{"compound": "Ga2PSb", "system": "film with its surfaces parallel to the (11-20) planes, approximately 8 Å thick, with Bi on the outermost Sb sites", "method": "LDA", "ionization potential [eV]": 4.9}
{"compound": "tellurium dioxide(0 0 1)", "space_group": "P4_32_12", "system": "7.4 Å slab", "method": "PBEsol", "ionization potential [eV]": 6.2}
{"compound": "zirconium disulfide(0 0 1)", "space_group": "P2_1/c", "system": "9.3 Å slab", "method": "PBEsol", "ionization potential [eV]": 5.4, "expt.": "ZrS2 (P-3m1): ionisation energy = 6.9 eV (single crystal, (001) face, photoemission threshold)"}
{"compound": "CaSrO4(1 0 0)", "space_group": "I422", "system": "4.9 Å slab", "method": "PBE", "ionization potential [eV]": 4.0}
{"compound": "ZnF2", "system": "(001) film, about 8 Å thick", "method": "PBEsol", "ionization potential [eV]": 7.5}
{"compound": "Hf2N2O(1 0 1)", "space_group": "I4/mmm", "system": "11.2 Å slab", "method": "PBEsol", "ionization potential [eV]": 5.1}
{"compound": "WMoSe4", "space_group": "Pmma", "system": "nanosheet, 2 monolayers", "method": "r2SCAN", "ionization potential [eV]": 5.2}
{"compound": "SnGeS2Se2", "space_group": "Pm", "system": "nanosheet, 2 monolayers", "method": "vdW-DF-cx", "remark": "doubtful", "ionization potential [eV]": 5.7}
{"compound": "GeSb2Te4", "system": "neutral Te-on-Ge antisite in a sheet, 28-atom cell", "method": "HSE06@PBE", "remark": "doubtful", "ionization potential [eV]": 4.6}
{"compound": "Al6C3SeS2(10-10)", "space_group": "P31m", "system": "5.2 Å slab", "method": "HSEsol", "ionization potential [eV]": 5.0}
{"compound": "CdHgZn2S4(11-20)", "space_group": "P3m1", "system": "10.0 Å slab", "method": "vdW-DF-cx", "ionization potential [eV]": 5.7}
{"compound": "M-type yttrium tantalate(0 1 0)", "system": "16.6 Å slab", "method": "BLYP", "ionization potential [eV]": 6.7}